A 2D sheet of At2 Sn1 (bilayer, 180° twist, At on top of At) was studied in rVV10, where its electron affinity equals 4.14 eV. Within WC, Ag1 Al1 Co2 [P4/mmm] is found to have a net spin moment of 0.51 μB/atom. Nb1 Pt1 Si1 [Pnma] was studied in TM, where its density of states within about 0.4 eV of the Fermi energy equals 0.562 states/eV per atom. B1 Cu1 Hg2 S2 Se2 [C2] (superlattice with a 1 + 1 repeat) was studied in SOGGA11-X (remark: doubtful: the result may have an error that comes from the set-up or the analysis), where its absorption edge at α = 10 μm⁻¹ equals 2.816 eV. Nb2Mo5W5 [P2/m] (1 + 1 superlattice) was studied in PBEsol, where its incompressibility equals 282 GPa. hexagonal TaB$_2$ was studied in r2SCAN+SOC, where its atomic volume equals 9.1 Å^3/atom. Measurements on it find a volume of 8.93 Å³/atom (diffraction). Au1 Cu1 Fe1 Pt1 [I$\bar{4}$m2] was studied in r2SCAN+rVV10, where its net spin moment equals 0.95 μB/atom. Within HSE12s, CuAgSc2S4 [P2221] (2 + 2 superlattice) is found to have a median of the optical transition energies of 6.189 eV. Within r2SCAN, rhombohedral KNbO3 [R3m] (remark: doubtful) is found to have a directionally averaged hole effective mass (harmonic mean) of 1.687 m_0. Ag1 La4 Mg1 Pb2 [P4/nmm] (superlattice with a 2 + 2 repeat) was studied in PBEsol, where its computed band gap equals 0.00 eV. Within PBEsol+DMFT, Co1 Fe2 Ir7 Ni2 [Cmm2] (superlattice with a 2 + 2 repeat) is found to have a computed band gap of 0.00 eV. Co2HfSiGe [I4mm] (3 + 3 superlattice) was studied in BEEF-vdW, where its formation energy equals -0.54 eV per atom. Within MACE-MPA-0 (machine-learned potential), Al1 Fe6 N1 Sc1 [P4mm] (superlattice with a 1 + 1 repeat) (remark: doubtful: it relaxed to a cell whose proportions differ from the given one's by over 8%) is found to have an incompressibility of 154 GPa. Within SCAN+rVV10, Fe1 Se2 Zr6 [P$\bar{6}$2m] is found to have an atomic volume of 19.1 Å^3/atom. YScC3N6 [Cm] (1 + 1 superlattice) was studied in PET-OMAD-S (machine-learned potential), where its G$_{Hill}$ equals 46.49 GPa, its isotropic Young's modulus in the Voigt–Reuss–Hill (VRH) scheme equals 122.3 GPa, its highest Γ-point phonon frequency of the simulation cell equals 2108 cm⁻¹, its Poisson's ratio ν$_H$ in the Hill approximation equals 0.315, its v$_L$ (polycrystal) equals 7.226 km s⁻¹ and its transverse acoustic velocity v$_T$ in polycrystalline form equals 3.755 km s⁻¹. Ag2 Au1 Ba1 Pt2 [Cccm] was studied in r2SCAN, where its computed band gap equals 0.00 eV. B4 Nb1 Re2 V1 [Amm2] was studied in r2SCAN-L, where its density of states within about 0.4 eV of the Fermi energy equals 0.432 states/eV per atom. V$_2$AlC MAX phase was studied in PBEsol, where its atomic volume equals 11.7 Å^3/atom. Within r2SCAN, Ir3Sn [Pm-3m] (remark: doubtful) is found to have an atomic volume of 15.5 Å^3/atom. La2SeSF2 [P21/m] (2 + 2 superlattice) was studied in r2SCAN, where its directionally averaged hole effective mass (harmonic mean) equals 0.734 m_0. A 2D sheet of Pb1 Se1 Te1 Zn1 (180°-twisted bilayer, Se-on-Zn stacking) was studied in rVV10 (remark: doubtful), where its electron affinity equals 4.58 eV. Within PBEsol, As2 La1 O2 Y1 Zn2 [P4mm] (superlattice with a 1 + 1 repeat) is found to have an absorption edge at α = 10 μm⁻¹ of 2.227 eV, a reflectivity at 589 nm of 38.67 %, a refractive index at 589 nm of 4.275, an extinction coefficient κ (λ = 589 nm) of 0.237, a refractive index at 193 nm of 1.368 and an extinction coefficient κ (λ = 193 nm) of 1.966. Within r2SCAN+D3(BJ), HfTiTe4 [C2/m] is found to have a formation energy of -0.90 eV per atom. 2H delafossite CuGaO$_2$ was studied in MACE-MPA-0 (machine-learned potential), where its formation energy equals -1.47 eV per atom.